First-principles data

Q: What does r²SCAN+rVV10 give for MnCl3 (R-3c)?
A: The volume per atom is 21.1 Å³ per atom.

Task: estimate the r²SCAN+rVV10 result for SrCa2SnS4 (P2/m).
Answer: calculated Eg (direct) 2.31 eV

Task: estimate the r2SCAN meta-GGA result for Ca2Co2Si (C2/c) (no spin).
Answer: ρ 4.17 g/cm3, cohesion energy 3.73 eV/atom and Fermi-level density of states 0.69 per eV per atom

Task: estimate the r²SCAN+rVV10 result for KCuSc2S4 (Cmcm).
Answer: mass of sulfur liberated in step 1 relative to initial sample mass 5.0 %

Q: What does r2SCAN meta-GGA give for Hf2Pd2Tl (P4/mbm)?
A: The calculated band-gap energy is 0.00 eV.

Q: What does DFT (PBE) give for ZrO2 (P42/nmc)?
A: The calculated Eg (direct) is 4.14 eV.
In the lab, ZrO2 (tetragonal, P42/nmc) shows a smallest direct gap of 5.87 eV (film, nanostructure, 5 nm layers in Al2O3 nanolaminate, Al2O3 absorption subtracted, optical transmission and reflection).

Q: What does r2SCAN meta-GGA give for Mg2VMoO6 (R3)?
A: The heat of formation is -2.57 eV/atom.

Task: estimate the HSE06 hybrid DFT result for Cs2KYCl6 (Fm-3m).
Answer: calculated Eg (direct) 6.52 eV

Q: What does r2SCAN meta-GGA give for FeB-type YNi?
A: The compression modulus is 82 GPa.

Q: What does HSE06 hybrid DFT give for NaMg3AlS5 (Cm)?
A: The calculated Eg (direct) is 3.69 eV.

Task: estimate the r²SCAN+rVV10 result for Rb2CuBr6 (C2/c).
Answer: ρ 3.72 g/cm3, E_hull (compound itself excluded from the hull) 79 meV per atom and cohesion energy 2.62 eV/atom

Q: What does DFT-LDA give for Nb3Ni2Si (Fd-3m) (compare: mixture)?
A: The volume in the local-density approximation is 13.87 Å³ per atom and the LDA-calculated formation enthalpy ΔHf at 0 K is -0.445 eV/atom.

Q: What does r2SCAN meta-GGA give for UNi4Si (Cmmm) (no spin)?
A: The heat of formation is -0.41 eV/atom.

Q: What does DFT (PBE) give for ScTa4C5 (I4/m)?
A: The heat of formation is -0.68 eV/atom.

Q: What does r2SCAN meta-GGA give for Ti2Fe4SnSb (R-3m)?
A: The ρ is 8.21 g/cm3, the E_hull (compound itself excluded from the hull) is 97 meV per atom, the cohesion energy is 4.37 eV/atom and the Fermi-level density of states is 0.51 per eV per atom.

Task: estimate the r2SCAN meta-GGA result for LaGdBi (I4/mmm).
Answer: G 26 GPa and Young's modulus 66 GPa

Task: estimate the r²SCAN+D4 result for (SBrF2)(BF4) (Cm).
Answer: magnetic moment 0.00 μ_B/atom

Task: estimate the r2SCAN meta-GGA result for Co3O5(OH) (Pmn21).
Answer: compression modulus 243 GPa

Task: estimate the r2SCAN meta-GGA result for YAlO3 (P63cm).
Answer: magnetic moment 0.00 μ_B/atom

Q: What does DFT (PBE) give for CsTlF3 (Fm-3m)?
A: The ρ is 5.64 g/cm3, the E_hull (compound itself excluded from the hull) is -31 meV per atom and the cohesion energy is 3.48 eV/atom.

Q: What does r2SCAN meta-GGA give for Mn3GaN3 (Cm)?
A: The ρ is 5.69 g/cm3, the E_hull (compound itself excluded from the hull) is 171 meV per atom, the cohesion energy is 4.27 eV/atom and the Fermi-level density of states is 0.20 per eV per atom.

Task: estimate the r²SCAN+U result for Fe2OF4 (Cc).
Answer: ρ 4.27 g/cm3 and E_hull (compound itself excluded from the hull) 30 meV per atom

Q: What does r²SCANh give for Ba2YBiO6 (C2/m)?
A: The volume per atom is 15.7 Å³ per atom.
In experiments on Ba2YBiO6 (Fm-3m), the volume is 15.73 Å³/atom (diffraction).

Q: What does r2SCAN meta-GGA give for RbNi4Si2 (R-3m) (non-spin-polarized)?
A: The heat of formation is -0.26 eV/atom.